First-principles data

monoclinic Ca5SrO6 (010) surface [C2/m, monoclinic], 15.4-Å-thick slab by DFT (r2SCAN) -> ionization energy 3.80 eV
tetragonal AgNi3Ca2Sb4 [P-4m2, tetragonal], Pt(Ag) defect, 1/4 substitution by DFT (r2SCAN) -> lattice constant a 4.463 Å, lattice constant c 10.41 Å, mean distance from the doped site to its 4 nearest neighbours 2.629 Å, change in volume per atom -0.644 %
tetragonal Bi9La2Ca [P4/mmm, tetragonal], V(La)^{0} defect, 24-atom supercell by DFT (r2SCAN) -> mean outward shift of the defect site's first shell of neighbours -0.084 Å, largest shift of a host atom 0.129 Å
TlInBr3 [R3], Hg substituting for In (site 2 of 2), 1 in 6 by AM05 (remark: doubtful: the moment doesn't fit the electron count, so bands are partly filled on this k-mesh) -> net spin moment of the cell 0.555 μB, largest spin moment on one atom 0.126 μB
triclinic MoTi5 [P-1, triclinic], V(Ti)^{0} defect (13-fold site), Mo-rich environment, 36 atoms per supercell by DFT (PBEsol) -> formation energy 2.48 eV
orthorhombic FeB [Pnma, orthorhombic] by DFT (PBEsol) -> net magnetic moment 0.56 μB/atom; vs observed: net moment 0.55 μB/atom (from magnetic isotherms, on a polycrystal)
Ga5PAs3Sb [Imm2], (010) surface, 4.0 Å film by hybrid DFT (HSE06) (remark: doubtful: it includes the strain energy of another functional's geometry) -> surface energy 0.51 J/m2
MgPb6S7 [P-1], Te substituting for S (site 4 of 4), 1 in 14 by r2SCAN+rVV10+SOC (remark: doubtful: it includes the strain energy of another functional's geometry) -> substitution energy 0.92 eV